Computed values

[r²SCAN+rVV10] CdTe3 (C2/c): average volume per atom = 34.3 Å^3/atom
[r2SCAN] CaBeBCN (P4/mbm): average volume per atom = 10.5 Å^3/atom
[r2SCAN] Ru3Rh (R-3m): average volume per atom = 13.6 Å^3/atom
[r²SCAN+U] HfTiO4 (Cmmm): average volume per atom = 11.5 Å^3/atom
[r²SCAN+rVV10] tetragonal SrCuPF (No. 129): average volume per atom = 16.5 Å^3/atom
[r2SCAN] triclinic Ca2Zr7O16 (No. 2): average volume per atom = 12.5 Å^3/atom
[r²SCAN+rVV10] trigonal Li3TlF6 (No. 159): average volume per atom = 10.7 Å^3/atom
[r²SCAN+rVV10] Ba3Dy2Ag2O5Te2 (Cmcm): average volume per atom = 20.9 Å^3/atom
[HSE06] monoclinic CaLaNb2O3N3 (No. 6): average volume per atom = 13.1 Å^3/atom
[r2SCAN] monoclinic Ca3Mg2Al4Si4As2 (No. 12): average volume per atom = 21.9 Å^3/atom
[HSE06] half-Heusler TiNiSn (F-43m): average volume per atom = 17.0 Å^3/atom; vs experiment: volume 17.44 Å³/atom (diffraction)
[r²SCAN+rVV10] cubic AuAt (No. 216): average volume per atom = 35.8 Å^3/atom
[HSE06] tetragonal CaMoO4 (No. 141): average volume per atom = 15.0 Å^3/atom; vs experiment: CaMoO4 (I41/a): volume 12.99 Å³/atom (298 K, diffraction)
[r2SCAN] monoclinic Y9Sn4Se10 (No. 12): average volume per atom = 26.2 Å^3/atom
[rev-vdW-DF2] orthorhombic K4Sr3Bi(CO3)4SeF3 (No. 25): average volume per atom = 17.1 Å^3/atom
[r2SCAN] cubic NaCaNi2H6 (No. 225): average volume per atom = 8.2 Å^3/atom
[r²SCAN+rVV10] NaInO2 (R-3m): average volume per atom = 12.2 Å^3/atom
[r2SCAN] tetragonal Cs8AlO4 (No. 140): average volume per atom = 53.5 Å^3/atom
[r2SCAN] β-W: average volume per atom = 16.1 Å^3/atom; vs experiment: volume 16.42 Å³/atom (diffraction)
[r2SCAN] orthorhombic Ni4SiB (No. 62): average volume per atom = 9.7 Å^3/atom
[r2SCAN] CaC2-type BaC2: average volume per atom = 23.1 Å^3/atom
[HSE06] triclinic KMo2O4 (No. 2): average volume per atom = 13.7 Å^3/atom
[r2SCAN] trigonal Fe4NiRh (No. 156): average volume per atom = 12.3 Å^3/atom
[PBEsol] cubic TiMoRe2 (No. 225): average volume per atom = 14.8 Å^3/atom